Computed values

crystal  symmetry  system  functional  theoretical smallest direct gap [eV]  measured
Ti3SiO8  Cmmm  [010], [100] shear strain component = +3.6%  HSE06  3.151  -
wurtzite gallium phosphide  -  (0001)-plane biaxial strain: -1.5%  GW (G₀W₀@PBE)  2.413  GaP (P63mc): band gap 2.19 eV (nanostructure, film, 10 K, photoluminescence excitation)
cubic perovskite cesium tin iodide  -  -  HSE06  0.337  -
ordered Ga1.5Al0.5O3  Cm  at a pressure of 6 GPa  RPBE+D3  2.990  Ga1.5Al0.5O3 (alloy, monoclinic beta, C2/m): band gap 5.15 eV (film, XPS energy loss onset)
rock-salt cesium fluoride  Fm-3m  -  PBE  5.588  -
BeCd2HgS4  Pmm2  -  HSE06@PBE  1.910  -
K2PtC2  P-3m1  [11-20], [1-100] shear strain component = +3.6%  HSE06@PBE  1.652  -
Al3As2Sb  Imm2  -1% biaxial strain in the (001) plane  HSE06@PBE  1.634  -
CaMg2Sb2  P-3m1  (0001)-plane biaxial strain: -1.5%  PBEsol  1.694  -
titanium dioxide (TiO2)  Fm-3m  same cell size and shape as ZrO2  GW (G₀W₀@PBE)  2.223  unstrained TiO2 (anatase, I41/amd): smallest direct gap 3.5 eV
Cs2PtBr3F3  Fmm2  -  PBE0  3.697  -
magnesium chloride (MgCl2)  P42/mnm  (001)-plane biaxial strain: -1%  GW (G₀W₀@LDA)  7.138  unstrained MgCl2 (R-3m): band gap 9.2 eV
CaBaZr2O6  P4/mmm  same cell size and shape as CaPbZr2O6  PW91  3.505  -
LiNbO3-type lithium tantalate  -  -  GW (G₀W₀@PBE)  5.301  smallest direct gap 4.9 eV (298 K)
germanium monosulfide (GeS)  -  isolated sheet, same cell size and shape as GeSe  PBE  1.922  -
SnSSe  -  isolated sheet  HSEsol  2.138  -
Ag3AsSe3  R3c  (0001)-plane biaxial strain: +1.5%  PBE  0.833  -
ordered Sn0.2Si0.8C  P3m1  (0001)-plane biaxial strain: -2.4%  HSE06  3.037  -
cubic perovskite lead titanate  -  -  HSE06  2.730  -
SnSiO3  Pm-3m  -  revPBE  2.305  -
In3Ga5Se6S2  P3m1  -1% biaxial strain in the (0001) plane  r2SCAN+D3(BJ)  1.429  -
ScInN2  P4/mmm  at 6 GPa  MS2  1.143  -
ordered WS1.5Se0.5  -  isolated sheet  r2SCAN  1.844  -
cubic ZrO2  Fm-3m  -  HSE06  5.395  ZrO2 (monoclinic, P21/c): smallest direct gap 5.3 eV (electron energy loss spectroscopy)
natrite (sodium carbonate)  -  -  PBEsol  3.998  -
marcasite-type OsAs2  -  -  r2SCAN  1.063  -
ordered Ge0.25Si0.75  C2/m  uniaxial strain ε = -1.5% along [100]  WC  0.750  -
LiBiO3  R-3c  -  HSE06@PBE  1.750  LiBiO3 (Pccn): optical gap 1.7 eV (diffuse reflectance)
AlGa3N4  P-43m  on the lattice of Sc3AlN4  HSE06  2.160  AlGa3N4 (alloy, P63mc): band gap 3.95 eV (film, 106 nm, 300 K, spectroscopic ellipsometry)
LiAgCO3  Cc  -  PBEsol  2.426  -
fluorite-type tin dioxide  Fm-3m  same cell size and shape as ZrO2  PBEsol  1.620  SnO2 (P42/mnm): band gap 3.6 eV (n-type)
CdPtH6  R-3  at 6 GPa  GW (G₀W₀@PBEsol)  3.091  -